DFT results

formula	symmetry	method	bulk modulus B [GPa]	lab value
monazite NdPO4	-	revPBE+D3	117	bulk modulus 127 GPa (polycrystal)
rock-salt SrSe	Fm-3m	r²SCANh	46	bulk modulus 46.7 GPa (298 K, isothermal)
hcp Dy	-	r2SCAN	42	bulk modulus 40.5 GPa (CRC handbook value)
hcp Re	-	r²SCAN0	425	bulk modulus 370 GPa
BaB6	Pm-3m	optB88-vdW	147	-
α-Mn3O4	-	LAK, Reuss's bound, as under hydrostatic pressure	135	bulk modulus 137 GPa (hausmannite, powder, isothermal, K' assumed 4, diamond anvil cell XRD)
MnCsBr3	P63/mmc	r²SCANh	15	-
NaLiHSiB3O8	P21/c	optB86b-vdW	58	-
rutile GeO2	P42/mnm	vdW-DF3-opt2, Reuss's bound, as under hydrostatic pressure	215	bulk modulus 250 GPa (rutile type)
CuH	P63mc	PBE	110	bulk modulus 72 GPa (wurtzite, powder, equation of state from earlier experiment)
Fe5Y3O12	Ia-3d	B3LYP	156	bulk modulus 163.1 GPa (garnet, single crystal, 298 K, from single-crystal stiffnesses)
CuSiO3·H2O	R-3	vdW-DF-cx	90	-
paraelectric SbSI	Pnma	r²SCAN+D4	19	-
rutile NiF2	P42/mnm	r²SCAN+U	125	bulk modulus 119 GPa
rhombohedral B4C	R-3m	r²SCAN+rVV10	236	bulk modulus 234.9 GPa (ceramic, 298 K, ultrasonic)
HfGeO4	I41/a	PBE0	239	bulk modulus 242 GPa
RbTi2(PO4)3	R-3c	PBEsol, Reuss's bound at 300 K, on the crystal relaxed again in that	117	bulk modulus 104 GPa (R-3c, single crystal, high-pressure single-crystal XRD)
Si	-	optB86b-vdW	91	bulk modulus 99.2 GPa
scheelite-type WBaO4	I41/a	SCAN	64	bulk modulus 57 GPa
inverse spinel Fe2NiO4	Imma	LDA	233	Fe2NiO4 (Fd-3m): bulk modulus 187.7 GPa (polycrystal, 298 K, adiabatic)
rock-salt TiN	Fm-3m	PET-OMAD, Reuss's bound at 300 K, on a structure that the potential relaxed and DFT didn't	264	bulk modulus 288 GPa (rock salt (B1))
epsilon-FeSi	P213	BEEF-vdW	218	bulk modulus 172 GPa (B20, powder, X-ray diffraction in multianvil apparatus)
FeAl	Pm-3m	optB88-vdW	180	bulk modulus 138 GPa (298 K, isothermal)
zircon VGdO4	-	r²SCANh	137	bulk modulus 114.6 GPa (powder, ultrasonic measurements)
Ti3SiC2	P63/mmc	PBE+D3	199	bulk modulus 206 GPa (diamond-anvil cell XRD)
hexagonal close-packed Zr	-	optB88-vdW	97	bulk modulus 89 GPa
perovskite ScSmO3	-	vdW-DF3-opt2	173	-
YbTe	Fm-3m	rVV10	41	bulk modulus 46 GPa (298 K)
chalcopyrite CuGaTe2	I-42d	OFR2	58	bulk modulus 44 GPa (chalcopyrite)
wolframite-type WMgO4	P2/c	PBEsol	143	bulk modulus 160 GPa (wolframite, powder, high-pressure x-ray diffraction)
beryl (Al2Be3Si6O18)	-	optB88-vdW	174	bulk modulus 181.09 GPa (beryl, single crystal, 298 K, adiabatic, sample of density 2.698 g/cm3, Hill average from single-crystal elastic constants, ultrasonic pulse)
cubic CsPbCl3	Pm-3m	HSEsol	25	bulk modulus 20.5 GPa (cubic perovskite, single crystal, 323 K, adiabatic, Hill average from single-crystal elastic constants, ultrasonic pulse)